| Compound | Space group | Functional | Remark | Enthalpy of formation [eV/atom] | experimental value |
|---|---|---|---|---|---|
| Ti4CN3 | C2/m, monoclinic | PBEsol | - | -1.7 | - |
| PtNi2Cu2Al5 | P3m1, trigonal | PBE | doubtful: it includes the strain energy of another functional's geometry | -0.4 | - |
| beta-disodium disulfide | - | PET-MAD-S 1.6+D3(BJ) (machine-learned potential) | - | -1.1 | formation enthalpy -398 kJ/mol for Na2S2 (powder, 298.15 K, experimental value quoted from the National Bureau of Standards tables) |
| rutile stannic oxide | P42/mnm, tetragonal | SevenNet-0 (machine-learned potential) | - | -1.7 | formation enthalpy -580.9 kJ/mol (298 K, Barin thermochemical tables) |
| W4MoN5 | Amm2, orthorhombic | PBEsol | - | -0.6 | - |
| NaMoO2 | R-3m, rhombohedral | WC | doubtful: it includes the strain energy of another functional's geometry | -1.7 | - |
| Nb2WVO8 | P2/m, monoclinic | PBEsol | doubtful: it includes the strain energy of another functional's geometry | -2.4 | - |
| corundum-type indium sesquioxide | R-3c, rhombohedral | PBE | - | -1.5 | formation enthalpy -925.92 kJ/mol (α, 298 K) |
| PbCdS2O6 | Pm, monoclinic | PBEsol | - | -1.3 | - |
| VBC | P-6m2, hexagonal | PET-OMat-S (machine-learned potential) | - | -0.2 | - |
| Co5Os | R32, rhombohedral | PBEsol | - | 0.1 | - |
| InGa2AlP4 | Cm, monoclinic | PBEsol | - | -0.4 | - |
| Sc3In2N5 | C2/m, monoclinic | r2SCAN | doubtful: it includes the strain energy of another functional's geometry | -1.2 | - |
| MoSeTe | P63mc, hexagonal | PBE+D3(BJ) | - | -0.5 | - |
| CuBi2 | I4/mcm, tetragonal | SevenNet-l3i5 (machine-learned potential) | - | 0.2 | - |
| Cd4TeS3 | Pm-3m, cubic | PBEsol | - | -0.4 | - |